Within GFN1-xTB (tight binding), rhombohedral Ge₇Si₃ (R3m) (+1.6% biaxial strain parallel to (101̄0), zero out-of-plane strain) is found to have a computed energy gap of 0.26 eV. Within PBE, tetragonal CuIr₂ (I4/mcm) (+2% (001) biaxial strain) is found to have a computed energy gap of 0.00 eV. BaZrNi10 (P6/mmm) was studied in PBE, where its computed energy gap equals 0.00 eV. Measurements on unstrained MoN (P63mc) find a band gap of 0 eV (a metal, no gap). δ1-MoN (-1% strain applied along the [11̄00] axis) was studied in PBE, where its computed energy gap equals 0.00 eV. Within rSCAN, Al2PAs (R3m) is found to have a computed energy gap of 1.72 eV. Within PBE, Ta2NbCN2 (Pm) (+0.75% uniaxial strain along [010]) is found to have a computed energy gap of 0.00 eV. Within GFN1-xTB (tight binding), PbSi6C7 (R3m) is found to have a computed energy gap of 1.42 eV. hexagonal VTl₂CS (P6̄m2) (non-spin-polarized) was studied in LDA, where its computed energy gap equals 0.00 eV. tetragonal ZnBaAsF (P4/nmm) was studied in PW91, where its computed energy gap equals 0.24 eV. Experiment gives Ga2AlN3 (alloy, P63mc) a band gap of 4.09 eV (film, photoluminescence peak). monoclinic Ga₂AlN₃ (Cc) was studied in r2SCAN, where its computed energy gap equals 3.14 eV. tetragonal PrOCl (P4/nmm) was studied in PBE0, where its computed energy gap equals 5.13 eV. monoclinic Na₂CO₃ (+0.75% (001) biaxial strain) was studied in PBE, where its computed energy gap equals 3.84 eV. As measured, LiBr (Fm-3m) has a band gap of 7.6 eV. Within HSE06@PBE, rocksalt LiBr (Fm3̄m) is found to have a computed energy gap of 6.02 eV. Within LDA, monoclinic SbBN₂ (C2/m) (remark: doubtful: the gap is so narrow that the bands may be crossed or inverted) is found to have a computed energy gap of 0.09 eV. In experiments on InP (P63mc), the band gap is 1.42 eV (nanostructure, 300 K, photoluminescence). Within HSE06@PBE, wurtzite InP (P6₃mc) (-3% biaxial strain parallel to (112̄0), zero out-of-plane strain) is found to have a computed energy gap of 1.77 eV. orthorhombic BeCuPI (Pmm2) (1 GPa) was studied in r2SCAN, where its computed energy gap equals 0.00 eV. In experiments on TaKO3 (Pm-3m), the band gap is 3.5 eV (powder, diffuse reflectance). Within PBE0@PBE, cubic TaKO₃ (Pm3̄m) is found to have a computed energy gap of 4.58 eV. orthorhombic Hg₂Cd₅SeTe₆ (Imm2) was studied in r2SCAN+D4, where its computed energy gap equals 0.55 eV. Measurements on AlH3 (R-3c) find an optical gap of 3.72 eV (powder, UV-vis diffuse reflectance absorption edge). Within mBJ, AlH3 (Pnnm) is found to have a computed energy gap of 5.16 eV. Within HSEsol, tetragonal Ga₃As₂Sb (I4̄m2) is found to have a computed energy gap of 0.85 eV. Within rev-vdW-DF2, WMo3S4Se4 (Pm) is found to have a computed energy gap of 0.75 eV. Within HSE06@PBE, orthorhombic H₂SeO₄ (P2₁2₁2₁) is found to have a computed energy gap of 5.67 eV. Experiment gives unstrained CuScO2 (phase not stated) an optical gap of 3.3 eV. Within GW (G0W0@PBE), 2H-CuScO₂ (P6₃/mmc) (+1.6% (0001) biaxial strain) is found to have a computed energy gap of 3.56 eV. Within HSEsol, Sb2Se2Te (R-3m) (on the lattice of Ga2Se2Te) is found to have a computed energy gap of 0.00 eV. Within PBEsol, tetragonal Nb₂ZrPb₃O₉ (P4/mmm) (+2% (001) biaxial strain) is found to have a computed energy gap of 0.00 eV. Measurements on unstrained MoZnSr2O6 (I4/m) find a band gap of 2.7 eV (powder, diffuse reflectance). Within GLLB-SC, cubic MoZnSr₂O₆ (Fm3̄m) (+2.25% (110) biaxial strain) is found to have a computed energy gap of 3.76 eV. Within PBEsol, hexagonal SnGaFe₆ (P6̄m2) (2.5 GPa) is found to have a computed energy gap of 0.00 eV. trigonal ZrHf₂SSe₅ (P3m1) (+0.8% (0001) biaxial strain) was studied in HSE06, where its computed energy gap equals 1.01 eV. When SiC (F-43m) is measured, the band gap is 2.2 eV (3C, bulk). Within revTPSS, 3C-SiC is found to have a computed energy gap of 1.21 eV. Within r2SCAN, rhombohedral ScAlYLaO₆ (R3) is found to have a computed energy gap of 4.57 eV. Within PBE+D3(BJ), trigonal TaHfVTe₆ (P3m1) is found to have a computed energy gap of 0.00 eV. Within HSE06@PBE, monoclinic Y₅LaO₉ (Cm) (+0.8% (001) biaxial strain) is found to have a computed energy gap of 5.64 eV.